| formula | symmetry | functional | result | lab value |
|---|---|---|---|---|
| Zr2Ge2PBr | P4mm | PBE | density 6.350 g/cm³; mean distance to the nearest neighbour 2.743 Å; lattice constant a 3.721 Å; lattice constant c 8.286 Å; mean distance from the Br site to its 5 nearest neighbours 2.834 Å | - |
| IrCuPt | F-43m | PBEsol | density 16.50 g/cm³; mean distance to the nearest neighbour 2.451 Å; lattice constant a 5.661 Å; mean distance from the Ir site to its 4 nearest neighbours 2.451 Å | - |
| TaBiBa2O6 | P4/mmm | r²SCAN | density 7.975 g/cm³; mean distance to the nearest neighbour 2.252 Å; lattice constant a 4.285 Å; lattice constant c 8.626 Å; mean distance from the Ba site to its 12 nearest neighbours 3.040 Å | - |
| Co2PdPbO4 | P2/m | PBEsol | density 9.116 g/cm³; mean distance to the nearest neighbour 1.970 Å; lattice constant a 4.873 Å; lattice constant b 2.915 Å; lattice constant c 6.551 Å; β of the conventional cell 104.1 ° | - |
| InP | P-6m2 | PBE | density 5.483 g/cm³; mean distance to the nearest neighbour 2.811 Å; lattice constant a 3.849 Å; lattice constant c 3.442 Å; shortest distance from In to another atom 2.811 Å | InP (cubic -43m, F-43m): density = 4787 kg/m³ |
| VNaO2 | C2/m | PBE | density 4.211 g/cm³; mean distance to the nearest neighbour 2.111 Å; lattice constant a 5.192 Å; lattice constant b 2.942 Å; lattice constant c 5.746 Å; β of the conventional cell 107.9 ° | a = 5.222, b = 2.975, c = 5.649 Å (powder, 20 K, diffraction, on the paper's own axes) |
| Pt3Li | Pm-3m | PBEsol | density 17.56 g/cm³; mean distance to the nearest neighbour 2.705 Å; lattice constant a 3.826 Å; mean distance from the Li site to its 12 nearest neighbours 2.705 Å | - |
| ZnSi2O5 | Cmcm | PBEsol | density 4.362 g/cm³; mean distance to the nearest neighbour 1.739 Å; lattice constant a 3.179 Å; lattice constant b 9.922 Å; lattice constant c 9.730 Å; mean distance from the Si site to its 6 nearest neighbours 1.876 Å | - |
| Bi2Se3 | R-3m | r²SCAN | density 7.874 g/cm³; mean distance to the nearest neighbour 2.905 Å; lattice constant a 4.143 Å; lattice constant c 27.87 Å; mean distance from the Se site to its 6 nearest neighbours 2.935 Å | density = 7.7 g/cm³ (293 K), a = 4.14, c = 28.59 Å |
| C11b MoSi2 | - | PBE | density 6.185 g/cm³; mean distance to the nearest neighbour 2.607 Å; lattice constant a 3.219 Å; lattice constant c 7.880 Å; mean distance from the Mo site to its 10 nearest neighbours 2.625 Å | density = 6.31 g/cm³ (C11_b), a = 3.206, c = 7.845 Å (C11b) |
| HfCd2GeO6 | R3 | PBEsol | density 8.293 g/cm³; mean distance to the nearest neighbour 1.983 Å; lattice constant a 5.395 Å | - |
| NbTiSr2O6 | I4/m | PBEsol | density 5.535 g/cm³; mean distance to the nearest neighbour 2.111 Å; lattice constant a 5.579 Å; lattice constant c 7.942 Å; mean distance from the Nb site to its 6 nearest neighbours 1.996 Å | - |
| SnGe3Se4 | R3m | PBEsol | density 5.812 g/cm³; mean distance to the nearest neighbour 2.689 Å | - |
| TaTi | Pm-3m | PBEsol | density 11.26 g/cm³; mean distance to the nearest neighbour 2.799 Å; lattice constant a 3.232 Å; shortest distance from Ti to another atom 2.799 Å | - |
| HfTiGe2 | Cmmm | PBE | density 8.742 g/cm³; mean distance to the nearest neighbour 2.660 Å; lattice constant a 3.842 Å; lattice constant b 4.872 Å; lattice constant c 7.541 Å; mean distance from the Ge site to its 12 nearest neighbours 2.959 Å | - |
| Ag3InO2 | Cmme | PBEsol | density 7.245 g/cm³; mean distance to the nearest neighbour 2.090 Å; lattice constant a 6.138 Å; lattice constant b 7.997 Å; lattice constant c 8.786 Å; mean distance from the Ag site to its 2 nearest neighbours 2.062 Å | - |